Formula & Symmetry & System & Method & Atomic volume [Å³/atom] & experiment \\
\hline
VWGe2Si2 & Amm2 & - & GGA-PBE & 14.2 & - \\
ordered GeS0.5Se0.5 & P2_1/m & - & rev-vdW-DF2 & 22.3 & - \\
ordered Si0.5Ge0.5 & P3m1 & +0.5% uniaxial deformation along [1-100] & DFT-LDA & 20.9 & - \\
NZP-type CaTi4P6O24 & - & +1.5% uniaxial deformation along [0001] & GGA-PBEsol & 13.0 & - \\
BaSrZr2O6 & P4/mmm & +2% biaxial strain in the (001) plane & r2SCAN meta-GGA & 15.0 & - \\
ordered Zr0.5Ti0.5N & R-3m & -2.4% uniaxial deformation along [11-20] & GGA-PBE & 10.8 & - \\
ordered GaAs0.75P0.25 & P-43m & - & GFN1-xTB (tight binding) & 23.6 & - \\
GaB2Al3As6 & P31m & - & PET-OMat-S (machine-learned potential) & 20.1 & - \\
GdRhAg12 & Fm-3c & - & PBE+U & 19.7 & - \\
zinc-blende GaAs & - & biaxial ε_∥ = +1.5%, (001) plane & GFN1-xTB (tight binding) & 24.4 & unstrained GaAs (F-43m): volume 22.59 Å³/atom (diffraction) \\
HfMoO5 & Pm & -3% uniaxial strain along [100] & PET-MAD-S 1.6+D3(BJ) (machine-learned potential) & 13.1 & - \\
RbMnTe2 & I-4m2 & - & PET-OMat-S (machine-learned potential) & 35.3 & - \\